Calculations on trigonal Ta2WSiC4 in P3m1 (+1.5% biaxial strain in the (0001) plane) with PBEsol yield a DOS near E_F (about ±0.2 eV) of 0.502 states/eV per atom, an energy difference ΔE with respect to the unstrained lattice of 4.866 meV per atom and an average in-plane stress (σ_xx + σ_yy)/2 (tensile > 0) of 4.244 GPa.

Experiment gives unstrained SnSe (Fm-3m) a volume of 27.27 Å³/atom (diffraction). Calculations on beta-tin(II) selenide (+3% biaxial strain in the (001) plane) with r2SCAN+rVV10 yield an atomic volume of 27.6 Å3/atom.

With PBEsol, we obtain for MgZn5S4Se2 in P3m1 (at 2 GPa) an atomic volume of 20.2 Å3/atom.

Calculations on tetragonal SrRhIrGe2 in I-4m2 (+1.5% biaxial strain in the (110) plane) with PET-MAD-S 1.6 (machine-learned potential) yield an energy difference ΔE with respect to the unstrained lattice of 4.847 meV per atom and an average in-plane stress (σ_xx + σ_yy)/2 (tensile > 0) of 2.635 GPa.

With LDA, we obtain for trigonal NbPt4Se8Te2 in P3m1 (+2.4% biaxial strain in the (0001) plane, other dimensions held) a DOS near E_F (about ±0.4 eV) of 0.377 states/eV per atom.

Calculations on IrPt4Ag3 in P3m1 (+1.5% biaxial strain in the (0001) plane) with PET-OMat-S (machine-learned potential) yield an atomic volume of 16.4 Å3/atom.

Calculations on TaAg3Al2 in P63/mmc with PBEsol yield a frequency of the lowest Γ-point optical mode (negative values denote imaginary frequencies) of 39.23 1/cm.

Calculations on trigonal ordered In0.25Ga0.75P in P3m1 (-3% biaxial strain in the (10-10) plane) with HSE06 yield a computed E_gap of 1.39 eV.